First-principles data

compound	symmetry	system	theory	remark	result	expt.
NaH	Fm-3m	-	CHGNet 0.3.0 (machine-learned potential)	-	volume 14.0 Å³ per atom	volume = 14.53 Å³/atom (diffraction)
ZrHf₃Ba₄O₁₀S₂	#99	+2% (001) biaxial strain	HSE06@PBE	-	computed band gap 3.48 eV	-
HfWTa₄C₆	#156	-	PET-OMAD-S (machine-learned potential)	-	elastic constant C44 209.9 GPa	-
ZnCd₃Se₄	#26	-	PBE+D3	doubtful: it includes the strain energy of another functional's geometry	energy relative to the P21 order -0.557 meV/atom	-
GeSi₃C₃Sn	#25	-3% [100] uniaxial strain	PBE+D3(BJ)	-	density of states within about 0.2 eV of the Fermi level 0.160 states/eV per atom	-
NbBiBa₂O₆	#123	at a pressure of 10 GPa	r2SCAN	-	volume 14.8 Å³ per atom	-
Cr₃LiO₈	#58	+1% [001] uniaxial strain	PET-OMat-S (machine-learned potential)	not the ground state	volume 12.5 Å³ per atom	-
PtHfSe₄	#10	+0.5% (100) biaxial strain	r²SCAN+D3(BJ)	-	energy relative to the unstrained cell 0.455 meV/atom; mean in-plane stress, positive in tension 0.627 GPa	-
HgCdBr₄	#115	-1% (001) biaxial strain	HSE06	-	computed band gap 2.67 eV	-
PtOS	#129	-	PBEsol	-	density 10.86 g/cm³; mean distance to the nearest neighbour 2.267 Å; lattice constant a 3.579 Å; lattice constant c 5.807 Å; mean distance from the Pt site to its 4 nearest neighbours 2.262 Å	-
AlIn₂P₂Sb	#44	-	AM05	-	energy of formation -0.18 eV per atom	-
Bi3Sb3SeS2Te6	-	sheet, -1.6% biaxial strain in its plane	HSE06@PBE	doubtful	ionization potential 4.82 eV	-
Sc₄YN₅	#71	-2% (100) biaxial strain	PET-MAD-S 1.6 (machine-learned potential)	-	volume 11.6 Å³ per atom	-
Mo₂WC₃	#187	at a pressure of 3 GPa	PBEsol	-	lattice constant a 2.885 Å; lattice constant c 8.424 Å; density 11.26 g/cm³; mean distance to the nearest neighbour 2.178 Å; shortest distance from W to its first shell of neighbours 2.182 Å; longest distance from W to its first shell of neighbours 2.182 Å	-
KAsSiO	R3m	-	PBEsol	-	hole mass (harmonic mean over directions) 0.992 m_e	-
In4P3As	R3m	-	GFN1-xTB (tight binding)	-	volume 26.9 Å³ per atom	-
PbTiBa₂O₆	#38	-	r2SCAN	-	volume 14.6 Å³ per atom	-
NiPd₅Ge₃	#38	+1.2% [010] uniaxial strain	PBEsol	-	longest distance from Ge to its first shell of neighbours 2.771 Å; mean transverse strain -0.491 %	-
Ga7AlP8	P-4m2	+2.4% biaxial strain in the (001) plane	r²SCAN+D3(BJ)	-	computed band gap 1.44 eV	-
MoNbAs₄	#8	-	SCAN	doubtful: it includes the strain energy of another functional's geometry	energy of formation -0.41 eV per atom	-
ReMoW₂S₈	#156	at a pressure of 2 GPa	PBE+D3(BJ)	-	density of states within about 0.4 eV of the Fermi level 0.243 states/eV per atom	-
SnHfO₄	#65	-	optB88-vdW	-	volume 12.6 Å³ per atom	-
RuTa₃C₂	#194	-	PBE	-	density of states within about 0.4 eV of the Fermi level 0.515 states/eV per atom	-
Sc3GaO6	R3	-	LDA	-	computed band gap 4.20 eV	-